First-principles data

BiInTe2 (R-3m, no. 166) was studied in r2SCAN+rVV10, at 300 K with vibrations, where its phonon-corrected volume V at room temperature from the r2SCAN meta-GGA equals 33.44 Å3/atom.
As2NiTi (Pnma, no. 62) was studied in r2SCAN, at 300 K with vibrations, where its phonon-corrected volume V at room temperature from the r2SCAN meta-GGA equals 15.25 Å3/atom.
Ba3Nb2O9Zn (P-3m1, no. 164) was studied in r2SCAN, at 300 K with vibrations, where its phonon-corrected volume V at room temperature from the r2SCAN meta-GGA equals 13.93 Å3/atom.
Within r2SCAN, at 300 K with vibrations, MnPd2 (Pnma) is found to have a phonon-corrected volume V at room temperature from the r2SCAN meta-GGA of 15.04 Å3/atom.
C49 Ge2Hf was studied in r2SCAN, at 300 K with vibrations, where its phonon-corrected volume V at room temperature from the r2SCAN meta-GGA equals 17.98 Å3/atom. As measured, it has a volume of 18.03 Å³/atom (diffraction).
Within r2SCAN, at 300 K with vibrations, In5La3O12 (Ia-3d, no. 230) is found to have a phonon-corrected volume V at room temperature from the r2SCAN meta-GGA of 15.09 Å3/atom.
Cu2O4Sc (C2/c, no. 15) was studied in r2SCAN, at 300 K with vibrations, where its phonon-corrected volume V at room temperature from the r2SCAN meta-GGA equals 9.98 Å3/atom.
Within r2SCAN, at 300 K with vibrations, Nb2GaC MAX phase (P63/mmc) is found to have a phonon-corrected volume V at room temperature from the r2SCAN meta-GGA of 14.57 Å3/atom.